Simulation summary

Formula & Space group & Case & Theory & Remark & Result & observed \\
\hline
TlTe & I4/mcm & - & MACE-MPA-0 (machine-learned potential) & - & V/N 36 Å³/atom & TlTe (P42/nmc): volume 31.97 Å³/atom (diffraction) \\
HfPtSe2Te2 & P3m1 & - & r2SCAN+D3(BJ) & - & E$_f$ -0.8 eV/atom & - \\
Ni$_7$Si & Fm$\bar{3}$m & -2.4% [111] uniaxial strain & PBEsol+DMFT & - & maximum dynamically screened moment of a d shell in the paramagnetic state 0.256 μ_B; largest instantaneous d-shell magnetic moment 1.041 μ_B; quasiparticle mass renormalization 1.821 & - \\
IrCo2Ni2Si10 & R3m & at 3 GPa & HSE06 & - & V/N 13 Å³/atom & - \\
Cs$_2$Te$_3$ & Cmc2$_1$ & -2% [100] uniaxial strain & MACE-MPA-0 (machine-learned potential) & doubtful: it relaxed to a cell whose proportions differ from the given one's by over 8% & strain-induced change in total energy 0.683 meV atom⁻¹; applied uniaxial stress (σ > 0 for tension) -0.211 GPa & - \\
Zr$_2$GeC MAX phase & - & +1.5% (0001) biaxial strain & PET-OMAD-S (machine-learned potential) & - & strain-induced change in total energy 5.978 meV atom⁻¹; half-trace of the in-plane stress tensor (compression negative) 3.868 GPa & - \\
ZnCd$_4$S$_5$ & I$\bar{4}$m2 & (001) plane strained biaxially by -2.4%, remaining dimensions unchanged & r2SCAN & - & strong-absorption edge at α = 10 × 10⁴ cm⁻¹ 3.337 eV; R at 589 nm 20.29 %; real refractive index (589 nm) 2.622; real refractive index (193 nm) 2.510; extinction coefficient κ (λ = 193 nm) 1.829 & - \\
PdCoIr$_2$Si$_2$ & P3m1 & -2% (0001) biaxial strain & PBEsol+DMFT & - & maximum dynamically screened moment of a d shell in the paramagnetic state 1.199 μ_B; largest instantaneous d-shell magnetic moment 1.677 μ_B; quasiparticle mass renormalization 2.320 & - \\
RhTa & Pmma & - & r2SCAN-L & doubtful: it includes the strain energy of another functional's geometry & E$_f$ -0.4 eV/atom & - \\
SeO$_2$Cl$_2$ & Fdd2 & P = 2 GPa & BLYP+D3(BJ) & doubtful: it relaxed to a cell whose proportions differ from the given one's by over 8% & calculated energy band gap 0.9 eV & - \\
TlGeBiI$_6$ & P312 & - & PBEsol & - & harmonic mean of the directional hole effective masses 0.398 m₀; isotropic shear modulus μ (Hill approximation) 5.02 GPa; modulus of elasticity (Hill average) 13.55 GPa; elastic modulus C$_{11}$ 25.88 GPa; elastic modulus C$_{12}$ 14.92 GPa & - \\
Lu4InGaN2 & P-6m2 & on the lattice of Y4InGaN2 & HSE06 & - & elastic modulus C$_{33}$ 149.8 GPa; elastic modulus C$_{44}$ 55.31 GPa; VRH Poisson's ratio 0.189; polycrystalline longitudinal sound velocity 4.023 km s⁻¹; isotropic aggregate V$_S$ 2.492 km s⁻¹; elastic Debye temperature θ$_D$ 299.1 K & - \\
Ni$_5$Fe$_4$ & I4/mmm & - & r2SCAN+rVV10 & - & net magnetic moment μ 1.7 μB per atom & - \\
C$_{14}$H$_8$Hg$_2$I$_4$S$_6$ & P$\bar{1}$ & - & r2SCAN+D3(BJ) & doubtful & harmonic mean of the directional hole effective masses 2.043 m₀ & - \\
NbInS$_3$ & P2$_1$/m & (100) plane strained biaxially by +1%, remaining dimensions unchanged & r2SCAN+D3(BJ) & - & DOS within ~0.2 eV of E$_F$ 0.196 states/eV per atom; strain-induced change in total energy 1.522 meV atom⁻¹; half-trace of the in-plane stress tensor (compression negative) 1.358 GPa & - \\
Zr2FeIr2CoAl2 & P-4m2 & - & HSE06 & - & V/N 15 Å³/atom & - \\
Nb$_2$Se$_3$ & P2$_1$/m & sheared by +4.5% between the [001] and [010] axes & HISS & - & calculated energy band gap 0.0 eV & unstrained Nb2Se3 (P21/m): band gap 0 eV (a metal, no gap) \\
GeSbGaTe$_4$ & - & two-dimensional crystal & PBEsol & doubtful & ionization energy 4.7 eV & - \\
VTe2 & Pa-3 & - & r2SCAN & - & maximum spin magnetic moment on a single atom 2.552 μ_B & - \\
In$_2$GeCl$_6$ & P$\bar{3}$m1 & - & HSE06+BSE & - & binding energy of the lowest Q = 0 exciton 0.702 eV & - \\
Sn$_2$SrRb$_2$S$_4$ & C2/m & (001) plane strained biaxially by +2%, remaining dimensions unchanged & PET-OMAD-S (machine-learned potential) & - & strain-induced change in total energy 4.141 meV atom⁻¹; half-trace of the in-plane stress tensor (compression negative) 1.064 GPa & - \\
BaCu2Se2 & Pnma & +3% biaxial strain in the (001) plane, other dimensions held & M06-HF & - & calculated direct band gap 7.107 eV; 50th-percentile optical transition energy 11.63 eV & unstrained BaCu2Se2 (Pnma): band gap 1.63 eV (diffuse reflectance) \\
B19 PtNb & - & - & PBEsol & - & E$_f$ -0.7 eV/atom & - \\
Sc6MgZnO2 & Fm-3m & - & HSE06 & - & calculated energy band gap 0.0 eV & - \\